Simulation summary

DFT (r2SCAN) gives Hf2VC3 (I4/mmm) a cell volume per atom of 11 Å3/atom.
MS2 gives the tantalum niobium oxide TaNbO5 (Cm) a cell volume per atom of 18 Å3/atom.
MACE-MPA-0 (machine-learned potential) gives Zr3Fe2CoGa3 intermetallic (P-6) a cell volume per atom of 16 Å3/atom.
DFT (PBEsol) predicts that NaN3 (R-3m) has a cell volume per atom of 15 Å3/atom.
DFT (r2SCAN) gives Zr2AuAl2 intermetallic (P4/mbm) a cell volume per atom of 19 Å3/atom.
DFT (LDA) gives ZrTi2Fe2Cu intermetallic (I4mm) a cell volume per atom of 13 Å3/atom.
DFT (PBEsol) predicts that the gallium aluminum antimonide Ga3Al2Sb5 (C2) has a cell volume per atom of 29 Å3/atom.
DFT (PBEsol) predicts that Cd3Hg2SeS4 (Imm2) has a cell volume per atom of 26 Å3/atom.
vdW-DF2 predicts that GaAlPAs (Cm) has a cell volume per atom of 24 Å3/atom.
DFT (r2SCAN) predicts that Cr3Pd7 intermetallic (C2/m) (remark: not the ground state) has a cell volume per atom of 15 Å3/atom.
DFT (PBEsol) gives LaAc intermetallic (P4/mmm) a cell volume per atom of 38 Å3/atom.
DFT (PBEsol) gives Ag2CuAsSe4 (C2) a cell volume per atom of 24 Å3/atom.
Experimentally, MgSO4 (Pnma) has a volume of 11.39 Å³/atom (300 K, diffraction). SevenNet-l3i5 (machine-learned potential) predicts that MgSO4 (F-43m) has a cell volume per atom of 20 Å3/atom.
rev-vdW-DF2 gives zirconium diselenide (ZrSe2) (P6_3mc) a cell volume per atom of 26 Å3/atom.
DFT (r2SCAN) predicts that SrRhZn intermetallic (P4/nmm) has a cell volume per atom of 24 Å3/atom.
PET-OMat-S (machine-learned potential) predicts that TiTaMo4 intermetallic (Cmmm) has a cell volume per atom of 16 Å3/atom.
MACE-MPA-0 (machine-learned potential) gives Ni2PtAuBi6 (Pm) a cell volume per atom of 25 Å3/atom.
DFT (PBEsol) gives the silver iron tin selenide Ag2FeSnSe4 (Pmn2_1) (remark: not the ground state) a cell volume per atom of 25 Å3/atom.
DFT (PBEsol) gives Ag2ClBr (I-42d) a cell volume per atom of 27 Å3/atom.
hybrid DFT (HSE06) gives sodium copper trifluoride (NaCuF3) (Pnma) a cell volume per atom of 12 Å3/atom.
hybrid DFT (HSE06) gives BaCaRuAlO6 (F-43m) (remark: not the ground state) a cell volume per atom of 12 Å3/atom.
Measurements on BaMgF4 (Cmc21) find a volume of 14.47 Å³/atom (150 K, diffraction). DFT (PBEsol) gives barium magnesium fluoride (BaMgF4) (Cmcm) a cell volume per atom of 14 Å3/atom.
DFT (LDA) gives MnFeNiGa intermetallic (F-43m) a cell volume per atom of 11 Å3/atom.
DFT (r2SCAN) gives Cu3Ag3Sn2 (Pmm2) a cell volume per atom of 17 Å3/atom.